Calculated properties

Formula  Space group  System  Method  Remark  Result  experimental value
BiSbTe3  P2/m  ultrathin sheet, 1 layer thick  PBE+D3(BJ)  doubtful  cleavage energy 0.41 J m⁻²  -
Fe  -  (001) film, about 13 Å thick  DFT (PBE)  -  net spin moment 2.37 Bohr magnetons per atom  -
Na2Pb7  P-3m1  -  DFT (PBE)  -  calculated density 7.923 g/cm3; avg. NN distance r_NN 3.388 Å; lattice parameter along the a axis 6.767 Å; unit-cell parameter c 7.909 Å; average distance from Na to its 18 nearest neighbors 4.116 Å  -
palladium monoselenide  P63/mmc  (10-10) slab, 9.9 Å thick layer  DFT (PBEsol)  -  specific surface energy 0.61 J m⁻²  -
Zr2SiGe  P21/m  (010) slab, 7.7 Å thick layer  DFT (PBEsol)  -  vacuum work function 3.60 eV  -
skutterudite cobalt triphosphide  -  -  DFT (PBEsol)  doubtful  mean density of states in a window of roughly ±0.4 eV centred on E_F 0.046 states/eV per atom  -
AlGa2Li3O6  C2/m  (010) slab, 13.0 Å thick layer  DFT (PBE)  -  conduction band minimum below the vacuum level 2.93 eV  -
IrCo3  P63/mmc  Cu substitutional on Ir, on 1 of 6 sublattice sites  LAK  -  mean density of states in a window of roughly ±0.4 eV centred on E_F 0.709 states/eV per atom; spin polarisation near the Fermi level -63.87 %; net spin magnetisation per cell 39.73 μ_B; maximum local spin moment 2.058 μ_B  -
ZnMgO2  C2/m  (010) slab, 7.5 Å thick layer  DFT (PBEsol)  -  specific surface energy 1.94 J m⁻²  -
Al2GaAs3  -  (010) thin film, slab thickness ca. 12 Å, Miller indices {110} in the underlying cubic lattice, P substitution at the outermost As positions  HSE06@PBE  -  conduction band minimum below the vacuum level 3.95 eV  -
Al2YSc3N6  C2  -  HSE06 hybrid DFT  -  calculated bandgap 2.05 eV  -
MoNbS2Se2  P3m1  neutral interstitial F, 24-atom supercell at -0.8% (0001) epitaxial strain  PBE+D3(BJ)  -  largest host-atom relaxation distance 1.162 Å  -
W2NbCN2  P-6m2  -  DFT-LDA  -  calculated bandgap 0.00 eV  -
half-Heusler BiCoHf  -  Fe substitutional on Co, on 1 of 8 sublattice sites  LAK  -  calculated max. energy gap near E_F 0.540 eV; calculated energy gap between occupied and unoccupied states 0.000 eV  -
BAl2P2As  Imm2  (100) slab, 3.7 Å thick layer  DFT (PBEsol)  -  conduction band minimum below the vacuum level 3.95 eV  -
Cu2Ti  -  (001) thin film, thickness ≈ 9 Å, indices referred to the ordered cell, Co substituted for the outermost Cu  optB88-vdW  -  vacuum work function 4.11 eV  -
Ga2AlN3  Fmm2  ultrathin sheet, layer count 3  r2SCAN+rVV10  -  avg. NN distance r_NN 1.811 Å; vertical height h between the lowest and highest atoms 5.914 Å; average layer spacing d_avg 2.940 Å  -
Ge3Si3N8  C2  Al substituting for Si (site 1 of 2), 1 in 6  DFT-LDA  doubtful: it includes the strain energy of another functional's geometry  substitution energy 0.92 eV  -
Al3CoTi2  Pmm2  neutral Al vacancy defect (site 2 of 6), supercell size: 48 atoms  DFT (PBEsol)  -  mean outward NN displacement Δr around the defect -0.068 Å; largest host-atom relaxation distance 0.466 Å  -
ZrHf2CN2  Imm2  -  PET-OMAD-S (machine-learned potential)  without LO-TO splitting  highest-frequency Γ mode without LO–TO splitting 621 cm-1  -
WGeSi  Cmcm  (001) slab, 9.2 Å thick layer  DFT (PBE)  -  vacuum work function 4.56 eV  -
CoMo  P4/mmm  (101) slab, 12.8 Å thick layer  AM05  doubtful: it includes the strain energy of another functional's geometry  specific surface energy 3.05 J m⁻²  -
GaInSb2  P3m1  (11-20) slab, 9.1 Å thick layer  PBEsol+D3(BJ)  -  calculated min. direct gap 0.977 eV  bulk Ga0.5In0.5Sb (alloy, F-43m): band gap = 0.43 eV
NiAs-type vanadium monophosphide  -  -  DFT (PBE)  -  mean density of states in a window of roughly ±0.2 eV centred on E_F 0.649 states/eV per atom; average v_F 2.339 10⁵ m/s  -
Al4GaScIn2N8  Cm  -  DFT (PBE)  -  average distance from Ga to its 4 nearest neighbors 1.977 Å; average distance from Sc to its 4 nearest neighbors 2.065 Å  -
B2 NiAl  Pm-3m  (110) surface, 6.1 Å film  DFT-LDA  -  vacuum work function 4.78 eV  work function = 4.8 eV (single crystal, (110) face)
4H-NbSe2  P-6m2  -  PBE+D3(BJ)  doubtful  mean density of states in a window of roughly ±0.4 eV centred on E_F 0.707 states/eV per atom  -
Zn3MgKAsO3  Amm2  -  WC  -  V/N 16.7 Å3/atom  -
MoNbO4  P21/c  -  DFT (PBE)  -  mean density of states in a window of roughly ±0.4 eV centred on E_F 0.416 states/eV per atom; spin polarisation near the Fermi level 56.59 %; maximum local spin moment 2.142 μ_B  -
h-scandium(III) nitride  P63/mmc  (11-20) slab, 5.5 Å thick layer  SevenNet-0 (machine-learned potential)  -  specific surface energy 1.25 J m⁻²  -
InAl2Sb3  Imm2  (010) surface, 13.5 Å film  DFT (PBE)  -  calculated min. direct gap 0.996 eV  -
zincblende indium monophosphide  F-43m  (110) slab, 6.2 Å thick layer  PW91  -  E_vac − E_VBM 5.21 eV  ionisation energy = 5.69 eV (zincblende, (110) face, 300 K, photoemission)